DFT results

* KLiMn2P2 [P4/nmm], transition: Néel: r2SCAN linear response, Monte Carlo Néel temperature from linear-response theory 350 K
* NaBiF6 [R-3]: DFT-r2SCAN F<sub>2</sub> release energy 2.22 eV per molecule, first-step weight loss due to F<sub>2</sub> release 11.0 %
* ThCaBr<sub>6</sub> [Pmma, orthorhombic]: r2SCAN+rVV10 magnetic moment 0.0 Bohr magnetons per atom
* Hf<sub>2</sub>MgSrO<sub>6</sub> [R3, rhombohedral]: PBE0 average volume per atom 13 Å^3/atom
* Ni<sub>2</sub>B [I4/mcm, tetragonal]: DFT-PBE average volume per atom 9 Å^3/atom; vs measured: volume 8.82 Å³/atom (diffraction)
* ThUN2 [R-3m]: DFT-PBE average volume per atom 16 Å^3/atom
* LiHS [Pnma, orthorhombic]: DFT-HSE06 calculated energy gap 5.1 eV
* ReTiLiO<sub>6</sub> [P312, trigonal]: DFT-r2SCAN density ρ 5.55 g cm⁻³, ΔE vs. competing phases 168 meV/atom, cohesive energy (E<sub>coh</sub>) 5.70 eV atom⁻¹
* Ga<sub>6</sub>Ni<sub>7</sub>Nb<sub>6</sub> [P3m1, trigonal]: DFT-PBE enthalpy of formation -0.3 eV atom⁻¹
* RhKF<sub>7</sub> [R3, rhombohedral]: DFT-r2SCAN enthalpy of formation -1.8 eV atom⁻¹
* Fe<sub>2</sub>LuSiC [Cmcm, orthorhombic], double counting: fixed, kelvin: 600: PBEsol+DMFT at 600 K with a fixed double counting magnetic-ion contribution to the states at the poorer edge of the DMFT gap (0 if there is no gap or a wide band sets it) 0.0 %
* Ni<sub>4</sub>ZnO<sub>5</sub> [R3m, rhombohedral]: r2SCAN+U average volume per atom 10 Å^3/atom
* Mn<sub>3</sub>K<sub>2</sub>S<sub>4</sub> [C222, orthorhombic]: DFT-PBEsol magnetic moment 0.6 Bohr magnetons per atom
* LuK<sub>2</sub>Te<sub>2</sub>Cl [P6<sub>3</sub>/mmc, hexagonal]: DD-r2SCANH with spin-orbit coupling E<sub>g</sub>^dir − E<sub>g</sub> (DD-r2SCANH) 0.83 eV
* ordered In<sub>0.5</sub>Al<sub>0.5</sub>SiO<sub>3</sub> [P-1, triclinic]: DFT-r2SCAN enthalpy of formation -2.8 eV atom⁻¹
* PrLi<sub>5</sub>O<sub>4</sub> [I-4, tetragonal]: DFT-r2SCAN enthalpy of formation -2.3 eV atom⁻¹
* FeW<sub>2</sub>B<sub>2</sub> [Immm, orthorhombic]: DFT-r2SCAN enthalpy of formation -0.4 eV atom⁻¹
* Th<sub>2</sub>SrO<sub>2</sub>N<sub>2</sub> [R-3m, rhombohedral]: r2SCAN+rVV10 enthalpy of formation -2.7 eV atom⁻¹
* Be<sub>11</sub>Li<sub>2</sub>H<sub>24</sub> [Cc, monoclinic]: DFT-r2SCAN calculated minimum direct energy gap 5.55 eV
* AuKS [Cmcm, orthorhombic]: HSE06+D3 average volume per atom 25 Å^3/atom; vs measured: volume 26.89 Å³/atom (diffraction)
* Cs2GeSi [C2/c], no spin: DFT-r2SCAN average volume per atom 40 Å^3/atom
* Fe<sub>5</sub>Li<sub>2</sub>S<sub>8</sub> [P2, monoclinic]: DFT-r2SCAN density ρ 3.03 g cm⁻³, ΔE vs. competing phases 19 meV/atom, cohesive energy (E<sub>coh</sub>) 4.07 eV atom⁻¹
* LiAuF6 [P-31c]: DFT-r2SCAN magnetic moment 0.0 Bohr magnetons per atom
* Tb<sub>2</sub>O<sub>2</sub>S [P-3m1, trigonal]: G₀W₀@r2SCAN (remark: 4f levels left out) min. E<sub>g</sub>^dir (G0W0, r2SCAN start) 4.94 eV, energy of the minimum direct gap above E<sub>g</sub> in r²SCAN-based G₀W₀ 0.15 eV
* TiCuF<sub>6</sub> [P-1, triclinic]: DFT-PBE average volume per atom 14 Å^3/atom
* CsNi4F12 [R3]: r2SCAN+U average volume per atom 15 Å^3/atom
* IrScLi<sub>3</sub>O<sub>6</sub> [C2, monoclinic]: DFT-r2SCAN average volume per atom 10 Å^3/atom
* D03 YMg3 [Fm-3m]: DFT-r2SCAN density ρ 2.76 g cm⁻³, ΔE vs. competing phases -10 meV/atom, total DOS at the Fermi energy 0.45 per eV per atom
* Ca2PrPbN [P4/mmm]: DFT-PBE (remark: 4f levels left out) calculated energy gap 0.0 eV
* CdCaO<sub>2</sub> [I4<sub>1</sub>/amd, tetragonal]: DFT-HSE06 average volume per atom 13 Å^3/atom
* RbKBr [P3m1]: r2SCAN+rVV10 magnetic moment 0.0 Bohr magnetons per atom
* Al<sub>3</sub>Rh<sub>4</sub>Lu [Cmmm, orthorhombic]: DFT-r2SCAN average volume per atom 15 Å^3/atom